How well do first-principles methods describe C6H16Ag2Br4N2 (P21/c)?

Volume
- calculated, r2SCAN+rVV10: 11.65 Å³/atom
- experiment: 12.17 Å³/atom (293 K, diffraction)